HfCoNiSi2 (space group I-4m2), -0.8% biaxial strain in the (001) plane; DFT-r2SCAN; atomic volume: 13.0 Å³/atom
spinel Lu₂MgS₄; DFT-PBEsol; length of lattice vector a: 10.86 Å; calculated density: 5.212 g cm⁻³; average nearest-neighbor distance: 2.518 Å; distance from magnesium to the closest atom in its first coordination shell: 2.465 Å; distance from Mg to its farthest first-shell neighbor: 2.465 Å [experiment: a = 10.95 Å (spinel)]
C15 Mo₂Zr, ε_biax = +1.6% in the (001) plane, all other strains zero; DFT-r2SCAN; lowest optical-branch frequency at the BZ center (negative for an imaginary mode): 161.0 cm-1
aluminum antimonide; PET-MAD-S 1.6+D3(BJ) (machine-learned potential); modulus of rigidity (Hill average): 26.25 GPa; Hill-averaged Young's modulus: 67.44 GPa; elastic modulus C11: 74.95 GPa; elastic modulus C12: 40.82 GPa; elastic modulus C44: 35.04 GPa; Poisson's ratio (Voigt–Reuss–Hill average): 0.285 [experiment: shear modulus 31.9 GPa, Young's modulus 83 GPa (polycrystal, 298 K), C11 87.69 GPa (single crystal, 298 K), C12 43.41 GPa (single crystal, 298 K), C44 41.5 GPa (300 K), Poisson's ratio 0.268 (isotropic average of measured elastic constants)]
PbSnS2, sheet, +0.75% biaxial strain in its plane; PET-MAD-S 1.6 (machine-learned potential); E_strain: 0.668 meV per atom; average in-plane stress σ_2D (+ tensile, − compressive): 0.321 N/m
W₄S₅Se₃ (space group Cm), under uniaxial strain of +0.5% in the [001] direction; DFT-PBEsol; calculated band gap: 0.80 eV
Pb3SnTi2O9 (space group Cm), -1% uniaxial strain along [010]; PBE0 (remark: doubtful: the cell may not be fully relaxed); calculated band gap: 4.27 eV
ReVS₃Te (space group P3m1); PBE+D3(BJ); atomic volume: 18.8 Å³/atom
CdZnO2 (space group R3m), at 2 GPa; PET-OMat-S (machine-learned potential); lowest optical-branch frequency at the BZ center (negative for an imaginary mode): 62.65 cm-1
rubidium sodium lead fluoride (RbNaPb₂F₆) (space group P4/mmm); SevenNet-l3i5 (machine-learned potential) (remark: doubtful: it relaxed to a cell whose proportions differ from the given one's by over 8%); lowest optical-branch frequency at the BZ center (negative for an imaginary mode): -109.3 cm-1
CoCaSi₂O₆ pyroxene, +2% axial strain along [010] at fixed cross-section; PBEsol+U; total magnetic moment per atom: 0.30 μB/atom
yttrium scandium indium nitride (YSc₄InN₆) (space group C2); revPBE; calculated band gap: 0.76 eV
calcium bismuth tantalum oxide (Ca₂BiTaO₆) (space group P2₁/c); DFT (LDA) (remark: doubtful: it includes the strain energy of another functional's geometry); E_f: -2.78 eV/atom
copper silver chloride (CuAgCl₂) (space group P4̄m2), at 3 GPa; MACE-MPA-0 (machine-learned potential) (remark: doubtful: it relaxed to a cell whose proportions differ from the given one's by over 8%); atomic volume: 22.0 Å³/atom
Li2SrTaNbO7 (space group I4mm), -3% uniaxial strain along [001]; DFT-PBEsol; calculated direct band gap: 1.959 eV
Zn₃Cd₂S₄Se (space group R3m), at 1 GPa; DFT-r2SCAN; atomic volume: 22.1 Å³/atom
intermetallic Fe₂CoNi (space group P2/m), under uniaxial strain of -1% in the [010] direction; DFT-PBEsol; atomic volume: 10.9 Å³/atom
ScAl3O6 (space group Cm); DFT-PBE (remark: doubtful); conduction-band effective mass: 1.67 m₀
perovskite potassium nickel trifluoride, biaxial ε_∥ = -3%, (001) plane; DFT-PBE; calculated density: 4.000 g cm⁻³; average nearest-neighbor distance: 2.153 Å; distance from potassium to the closest atom in its first coordination shell: 2.784 Å; distance from K to its farthest first-shell neighbor: 2.858 Å; ε_⊥ (normal to the (001) plane): 2.080 % [experiment: unstrained KNiF3 (cubic perovskite, Pm-3m): density 3.986 g/cm³ (298 K, X-ray density)]
HfZrSe4 (space group R-3m), +1% biaxial strain in the (0001) plane; DFT-r2SCAN; atomic volume: 22.5 Å³/atom
Zn₃Cd₂S₃Se₂ (space group R3m), under uniaxial strain of +3% in the [0001] direction; DFT-PBEsol; E_strain: 5.783 meV per atom; axial stress under uniaxial loading (tensile positive): 2.854 GPa
Ga₂PAs (space group R3m), R3m ordering, 12% unlike pairs; DFT-PBE; E_f: -0.35 eV/atom
indium aluminum nitride (InAlN₂) (space group R3m), under uniaxial strain of -0.8% in the [0001] direction; DFT-PBE; directionally averaged hole effective mass (harmonic mean): 0.317 m₀; E_strain: 0.815 meV per atom; axial stress under uniaxial loading (tensile positive): -2.347 GPa
cadmium sulphide (space group P6₃/mmc); HSE06@PBE; calculated band gap: 1.41 eV [experiment: CdS (P63mc): band gap 2.42 eV]